Computed values

PBEsol+D4 predicts that wurtzite GaP (under 0.5 GPa pressure) has a lowest optical phonon at the zone centre (negative if imaginary) of 71.64 cm⁻¹, a mean electronic relative permittivity of 10.25 and a long-wavelength refractive index (mean over directions) of 3.202. Measurements on GaP (F-43m) at ambient pressure find a refractive index of 2.964 (at 10000 nm). Measurements on GaP (zincblende, F-43m) at ambient pressure find an electronic permittivity of 9.11 (300 K, derived from refractive index data). SG4 predicts that tetragonal FeSi2 (-2.4% equibiaxial strain in (001), other strain components zero) has a lowest optical phonon at the zone centre (negative if imaginary) of 240.5 cm⁻¹.